First-principles data

Task: estimate the G0W0+BSE result for SrCa5O6 [C2/m] (-0.5% biaxial strain in the (001) plane).
Answer: refractive index at 589 nm including excitonic effects 1.937

Task: estimate the DFT-HSE06 result for MnPd5 [No. 189] (+6.75% shear deformation between [1-100] and [11-20]) (remark: not the ground state).
Answer: calculated VBM–CBM gap 0.00 eV

Q: What does HISS give for LuScTi2O7 [C2]?
A: The calculated VBM–CBM gap is 6.33 eV.

Task: estimate the evGW0@r2SCAN result for In3GaSe4 [No. 160] (-1.5% (0001) biaxial strain).
Answer: calculated Eg (direct) 1.668 eV

Task: estimate the DFT-r2SCAN result for Lu3ScS8 [No. 1] (lattice parameters set to YLu3S8 values).
Answer: calculated Eg (direct) 2.240 eV

Q: What does DFT-HSE06 give for ilmenite-type NaMnCl3 (-3% (11-20) biaxial strain)?
A: The largest local spin magnetic moment μ_spin is 4.611 μ_B, the strain energy is 6.305 meV per atom and the average of the two in-plane principal stresses (tension taken as positive) is -1.463 GPa.

Task: estimate the PET-OMAD-S (machine-learned potential) result for Ga3Sb2As [No. 2].
Answer: formation enthalpy -0.09 eV per atom

Q: What does MACE-MPA-0 (machine-learned potential) give for SrO2 [C2/c]?
A: The atomic volume is 15.6 A^3/atom.
In the lab, SrO2 (I4/mmm) shows a volume of 13.76 Å³/atom (diffraction).